Calculated properties

With AM05, we obtain for C15 NbCr2 in Fd-3m (-0.8% uniaxial strain along [001]) a volume per atom of 13.4 A^3/atom. In experiments on unstrained NbCr2 (Fd-3m), the volume is 14.13 Å³/atom (diffraction).